At the PBEsol level, Ba4SeO3 [Pm-3m] shows a heat of formation of -2.16 eV atom⁻¹.
According to PBE, InGaN2 [P3m1] has an atomic volume of 13.8 A^3/atom.
At the r2SCAN level, TiNb3 [P4/mmm] shows a ρλ product along [001] of 5.941 10⁻¹⁶ Ω m².
According to PBEsol, CsAu3Se2 [P-3m1] has a single-crystal elastic constant C13 of 11.04 GPa, a single-crystal elastic constant C33 of 11.65 GPa, a single-crystal elastic constant C44 of 11.27 GPa, a Poisson's ratio from the Hill-averaged bulk and shear moduli of 0.296, a longitudinal acoustic velocity (polycrystalline average) of 1.617 km s⁻¹ and a polycrystalline transverse sound velocity of 0.870 km s⁻¹.
According to PBEsol, HfSiC2 [P3m1] (remark: doubtful) has a hole conductivity effective mass (directional harmonic mean) of 0.842 mₑ.
According to PET-OMAD-S (machine-learned potential), LiAgIn2Te4 [I-4] has an atomic volume of 32.7 A^3/atom.
At the r2SCAN+rVV10 level, GaAl2AsP2 [P3m1] shows an atomic volume of 21.1 A^3/atom.
At the PBEsol level, B3 ZnO (+2% isotropic strain within the (111) plane) shows a calculated energy gap of 0.54 eV. Experiment gives unstrained ZnO (zinc blende, F-43m) a band gap of 3.27 eV.
At the GW (G0W0 from PBE) level, GaAlO3 [R3m] shows a calculated direct gap Eg,dir of 3.858 eV. Measurements on GaAlO3 (alloy, R-3c) find a band gap of 6.45 eV (film, XPS energy-loss onset).
According to r2SCAN, In2AlAs2Sb [I-4m2] has a heat of formation of -0.37 eV atom⁻¹.
At the WC level, Li2CAs2 [I4/mmm] shows a calculated energy gap of 0.71 eV.
According to PET-MAD-S 1.6 (machine-learned potential), Li2O [Fm-3m] (at 9 GPa) has a lattice thermal conductivity (κxx + κyy + κzz)/3 at 300 K of 50.02 W m-1 K-1 and an isotropic average of the lattice thermal conductivity tensor at 300 K in the absence of isotopic disorder of 54.13 W m-1 K-1.